Computed values

Crystal & Symmetry & System & Method & Remark & Result & experiment \\
\hline
Re4 Sc1 Ti1 & F-43m, no. 216 & lattice fixed to that of ScTiMn₄ & MS1 & - & computed band-gap energy 0.0 eV & - \\
O8 Se1 Te3 & C2, no. 5 & under 8 GPa & optB86b-vdW & - & atomic volume 13 Å^3/atom & O8 Se1 Te3 (P-1) at ambient pressure: volume = 14.64 Å³/atom (diffraction) \\
MoCu2 & P6/mmm & - & HSE & - & density of states within about 0.2 eV of the Fermi energy 0.679 states/eV per atom; mean Fermi velocity ⟨vF⟩ 3.864 10⁵ m/s; VRH shear modulus G 84.38 GPa; E_VRH 220.8 GPa; c11 313.4 GPa; c12 132.9 GPa & - \\
WO3 & P-421m & -0.75% biaxial strain in the (001) plane & WC & - & strain energy per atom 1.257 meV atom⁻¹; average in-plane normal stress (+ tensile, − compressive) -2.117 GPa & - \\
Ag2 F5 Sc1 & Immm, no. 71 & under 6 GPa & RS-DDH+SOC & - & computed band-gap energy 5.0 eV & - \\
YOF & Pnma & - & B1WC & - & computed band-gap energy 7.1 eV & YOF (R-3m): band gap = 7.2 eV (powder) \\
zinc-blende ZnS & F-43m & -0.5% biaxial strain in the (111) plane & r²SCAN & - & unit-cell edge length a 5.375 Å; calculated density 4.169 g/cm³; mean nearest-neighbour distance 2.326 Å; smallest first-neighbour distance of sulfur 2.326 Å; maximum first-shell S–neighbour separation r_max 2.330 Å; lattice strain Δd/d0 of the (111) planes 0.324 % & unstrained ZnS (sphalerite, F-43m): density = 4.1 g/cm³; unstrained ZnS (zincblende, F-43m): a = 5.409 Å (pure end member of linear composition fit) \\
LiAgAl2 & P4/mmm & - & LDA & - & density of states within about 0.2 eV of the Fermi energy 0.310 states/eV per atom; mean Fermi velocity ⟨vF⟩ 7.159 10⁵ m/s & - \\
Ir1 Ni1 Sr1 Zn1 & R3m, no. 160 & - & GGA-PBEsol & - & mean ρ0 × λ over crystal directions 16.84 10⁻¹⁶ Ω m²; basal-plane ρλ 12.76 10⁻¹⁶ Ω m²; ρ0 × λ (∥ c) 46.93 10⁻¹⁶ Ω m²; isotropic Poisson ratio (VRH) 0.323; aggregate compressional wave velocity VP 3.873 km/s; polycrystalline shear wave velocity 1.982 km/s & - \\
RbAg3Mg4Sb4 & I4mm & - & HISS & - & density of states within about 0.4 eV of the Fermi energy 0.151 states/eV per atom & - \\
Ga2 Na5 & R-3m, no. 166 & - & GGA-PBEsol & - & wavenumber of the lowest-lying optical phonon at the Brillouin zone centre (negative if imaginary) 32.56 cm⁻¹ & - \\
Ag1 I2 K2 O1 Rb1 & I4mm, no. 107 & - & LDA & - & ΔEf -1.3 eV/atom & - \\
Ta3Ru & Fm-3m & - & PET-OMAD-S (machine-learned potential) & - & atomic volume 16 Å^3/atom & - \\
KHCl2 & I4/mcm & - & r²SCAN & - & atomic volume 23 Å^3/atom & - \\
Mg3Zn2Se5 & I-4m2 & +1% uniaxial strain along [110] & r²SCAN & - & strain energy per atom 0.278 meV atom⁻¹; uniaxial stress σ (positive in tension) 0.364 GPa & - \\
Al2 Ga1 In2 Sb5 & R3m, no. 160 & - & GAM & - & ΔEf 0.1 eV/atom & - \\
Br2 Fr1 K2 O1 Rb1 & I4mm, no. 107 & - & GGA-PBEsol & doubtful & mean electronic dielectric constant ε∞ 3.001; n_avg (long-wavelength limit, mean over directions) 1.732 & - \\
Cs4H4SeS3 & Cm & - & r2SCAN+D3(BJ)-ATM & doubtful & directionally averaged hole effective mass (harmonic mean) 1.268 m_e & - \\
Pb3 S2 Se1 & Immm, no. 71 & - & LDA & - & VRH shear modulus G 35.63 GPa; E_VRH 89.90 GPa; isotropic Poisson ratio (VRH) 0.262; aggregate compressional wave velocity VP 3.637 km/s; polycrystalline shear wave velocity 2.066 km/s; Debye temperature from elastic constants 232.8 K & - \\
Ag4 Au2 Nb1 Se8 Ta1 & P-4m2, no. 115 & - & r²SCAN & - & directionally averaged hole effective mass (harmonic mean) 0.568 m_e; max. Γ phonon freq. (computed cell) 279.6 cm⁻¹ & - \\
Ag1 Al1 Hg2 Se4 & I-42m, no. 121 & - & HSE & - & computed band-gap energy 1.0 eV & - \\
BaRhIrAl2 & I-4m2 & on the lattice of BaRhIrSn2 & HSE & - & computed band-gap energy 0.0 eV & - \\
Li1 Nb1 Os1 Si1 & F-43m, no. 216 & - & GGA-PBEsol & - & bulk modulus B 207 GPa & - \\
Hf1 O7 Si2 Ta1 & C2, no. 5 & - & PBEsol+SOC & - & density of states within about 0.4 eV of the Fermi energy 0.258 states/eV per atom & - \\